BaCu2O2 (I41/amd): calculated and measured properties

Lattice constant a. In the lab it is 5.722 Å (diffraction). Calculations give 5.754 Å with HSE06, 5.806 Å with PBE, 5.726 Å with r2SCAN and 5.671 Å with PBEsol.

Volume. Measurements give 16.48 Å³/atom (diffraction). Calculations give 17.01 Å³/atom with mBEEF, 16.14 Å³/atom with PET-OMAD-S (machine-learned potential), 16.15 Å³/atom with r²SCAN+U+rVV10, 16.13 Å³/atom with vdW-DF-C09, 16.64 Å³/atom with HSE06, 16.48 Å³/atom with the RPA on the volume (on r²SCAN's orbitals), 16.62 Å³/atom with PBE0, 16.19 Å³/atom with r²SCAN+D3(BJ), 15.96 Å³/atom with WC, 15.52 Å³/atom with LDA, 16.04 Å³/atom with PBEsol, 16.46 Å³/atom with PET-MAD-S 1.6 (machine-learned potential), 16.28 Å³/atom with r²SCAN+D4 and 16.47 Å³/atom with r2SCAN.

Lattice constant c. In the lab it is 10.064 Å (diffraction). Calculations give 10.08 Å with PBE, 10.05 Å with r2SCAN, 10.05 Å with HSE06 and 9.973 Å with PBEsol.